Crystal; Space group; System; Method; Remark; Theoretical smallest direct gap [eV]; experimental value
HfAl2PbO6; I-42m; -; GLLB-SC; -; 4.979; -
BrF3; Cmc21; +2% uniaxial strain along [001]; rev-vdW-DF2; -; 2.275; -
LiMgAs; F-43m; +0.75% uniaxial strain along [001]; HSE06@PBE; -; 2.312; -
CdMg2PAs; P3m1; -; PBE0@PBE; -; 1.805; -
Li4NH; I41/a; +2% biaxial strain in the (100) plane; DFT-PBE; -; 2.267; -
SiGe9; Imm2; -; GFN1-xTB (tight binding); doubtful: the gap is so narrow that the bands may be crossed or inverted; 0.084; -
ordered In0.5Al0.5P0.5As0.5; P3m1; +1% biaxial strain parallel to (0001), zero out-of-plane strain; PBE0@PBE; -; 2.502; -
SnPbO2; Cmc21; P = 3 GPa; DFT (LDA); -; 1.323; -
ordered Si0.5Ge0.5; Imm2; -; GW (G₀W₀@PBE); -; 1.589; -
ordered SrHf0.5Zr0.5O3; P4/m; lattice fixed to that of Sr2HfTiO6; B3LYP; -; 5.635; -
ordered ZnSi0.25Ge0.75N2; P1; -; DFT-PBE; -; 1.836; -
cubic TiPbO3; -; -; DFT-PBEsol; -; 1.561; -
Ge2HfZrO6; R3m; -; GW (G₀W₀@PBE); -; 4.852; -
orthorhombic tridymite (SiO2); C2221; -; GW (G₀W₀@PBEsol); -; 8.791; SiO2 (P42/mnm): optical gap 8.75 eV (single crystal, 290 K, optical absorption threshold)
Ag3LiCl4; C2/m; -; DFT-PBE; -; 1.474; -
ordered In0.5Ga0.5As; R3m; lattice fixed to that of InGaP2; DFT-PBEsol; -; 0.220; In0.5Ga0.5As (alloy, F-43m): band gap 0.72 eV (polycrystal, 300 K, direct, n = 5e16 to 2.5e18 cm-3, photoconductivity)